Computed values

formula	symmetry	system	method	remark	result	experimental value
cubic PbBrI	F$\bar{4}$3m	at 4 GPa	DFT (PBEsol)	-	shear modulus (Hill average) 6.78 GPa; Young's modulus (Hill average) 19.47 GPa; elastic constant C11 85.52 GPa; elastic constant C12 33.53 GPa; elastic constant C44 1.43 GPa	-
trigonal BiAlO$_{4}$	P3$_{2}$21	-	SevenNet-l3i5+D3(BJ) (machine-learned potential)	-	formation energy -1.50 eV/atom	-
cubic VNb	Pm$\bar{3}$m	-	MACE-MPA-0 (machine-learned potential)	-	elastic constant C11 229.6 GPa; elastic constant C12 110.6 GPa; elastic constant C44 -8.57 GPa	-
trigonal titanium dioxide	P3$_{2}$21	-	DFT (PBE)	-	volume 20.0 Å³/atom	TiO2 (P42/mnm): volume 10.41 Å³/atom (diffraction)
HfTi7Si8	Pm	-1.6% uniaxial strain along [100]	r2SCAN meta-GGA	-	lattice constant a 4.947 Å; lattice constant b 3.658 Å; lattice constant c 13.18 Å; density 5.139 g/cm³; mean distance to the nearest neighbour 2.475 Å; shortest distance from Si to its first shell of neighbours 2.382 Å	-
orthorhombic TiZr$_{2}$Pb$_{3}$O$_{9}$	Amm2	(100) plane strained biaxially by -4.5%	r2SCAN+rVV10	-	mean electron effective mass 0.30 m_e	-
tetragonal ordered Hg$_{0.5}$Zn$_{0.5}$Te	P$\bar{4}$m2	-	r2SCAN0	-	calculated band gap 1.84 eV	-
monoclinic ScPS$_{2}$Te$_{2}$	C2	-	PET-OMAD-S+D3(BJ) (machine-learned potential)	-	formation energy -0.59 eV/atom	-
Pb5ZnS4Se2	Amm2	-	rev-vdW-DF2	-	density 7.413 g/cm³; mean distance to the nearest neighbour 2.699 Å; lattice constant a 4.306 Å; lattice constant b 4.118 Å; lattice constant c 35.05 Å; mean distance from the Zn site to its first shell of neighbours 2.281 Å	-
wurtzite copper(I) chloride	-	-	DFT (PBE)	-	hole mass (harmonic mean over directions) 0.768 m_e	CuCl (F-43m): hole mass 2 m_e
GeSi2C3	P3m1	on the lattice of PbSi2C3	DFT (PBEsol)	-	mean distance to the nearest neighbour 2.002 Å; mean distance from the Ge site to its 4 nearest neighbours 2.060 Å	-
CuAu-ordered Ga$_{0.5}$Al$_{0.5}$N	P$\bar{4}$m2	(110) plane strained biaxially by -0.5%	SevenNet-l3i5 (machine-learned potential)	-	volume 11.1 Å³/atom	-
orthorhombic SnZnCdO$_{4}$	Pmma	-	r2SCAN meta-GGA	doubtful: it includes the strain energy of another functional's geometry	formation energy -1.63 eV/atom	-
SnSi7	R3	at 1.5 GPa	GFN1-xTB (tight binding)	-	calculated band gap 0.00 eV	-
indium gallium aluminum phosphide (In2GaAlP4)	P3m1	-	DFT (PBEsol)	-	volume 23.1 Å³/atom	-
tetragonal Ti$_{2}$LaLiO$_{6}$	I$\bar{4}$2m	at 9 GPa	DFT (PBEsol)	-	volume 10.6 Å³/atom	-